First-principles data

Within r2SCAN, K$_{3}$Ag$_{2}$AuAs$_{2}$ [P2$_{1}$/m] is found to have a hole conductivity effective mass (directional harmonic mean) of 0.501 m0 and an energy relative to the ordered C2/m structure of 4.569 meV per atom.
monoclinic gallium(III) sulfide [Cc] (+2.4% biaxial strain in the (001) plane) was studied in PET-OMat-S (machine-learned potential), where its atomic volume equals 24 Å³ per atom. Measurements on unstrained Ga2S3 (Cc) find a volume of 21.34 Å³/atom (294 K, diffraction).
Within PBEsol, Pd$_{5}$Co$_{2}$Sn [I4/mmm] is found to have an elastic stiffness coefficient c$_{13}$ of 163.1 GPa, an elastic stiffness coefficient c$_{33}$ of 236.2 GPa, an elastic stiffness coefficient c$_{44}$ of 87.43 GPa, a maximum atom-resolved spin moment of 1.982 μ_B, a ν$_{H}$ of 0.341 and a polycrystalline longitudinal sound velocity of 5.010 km s⁻¹.
HfRh [P4/mmm] (on the lattice of TaRh) was studied in HSE06, where its theoretical bandgap equals 0.0 eV. When unstrained HfRh (phase not stated) is measured, the band gap is 0 eV (a metal, no gap).
Within LDA, ScHfIrCo [F-43m] (+2% biaxial strain in the (110) plane) is found to have an atomic volume of 16 Å³ per atom.
Within PBEsol, RhCo$_{3}$Ni$_{2}$ [Amm2] (-1.2% biaxial strain in the (001) plane) is found to have a net magnetization of 1.2 μB/atom.
Hf$_{2}$VSe$_{3}$Te$_{3}$ [P3m1] was studied in rev-vdW-DF2, where its theoretical bandgap equals 0.0 eV.
Within HSE06, CaPb$_{2}$Se$_{3}$ [I4/mmm] is found to have a theoretical lowest direct band-gap energy E$_{dir}$ of 1.474 eV.
Hg$_{2}$Sn$_{2}$S$_{3}$Te [Cm] was studied in PBEsol, where its heat of formation equals -0.3 eV atom⁻¹.
Within TM, Pb6CdSTe6 [R3m] (remark: doubtful: it includes the strain energy of another functional's geometry) is found to have a heat of formation of -0.4 eV atom⁻¹.
ZrTa$_{2}$Fe$_{3}$ [P4/mmm] was studied in MN15-L (remark: doubtful), where its density of states within about 0.2 eV of the Fermi energy equals 0.806 states/eV per atom, its spin polarisation in the vicinity of the Fermi level equals -31.40 % and its maximum atom-resolved spin moment equals 2.353 μ_B.
Within SevenNet-0 (machine-learned potential), Cu8Ga [I4/mmm] (remark: without LO-TO splitting) is found to have a highest phonon wavenumber at q = 0 (without LO–TO splitting) of 188 cm-1.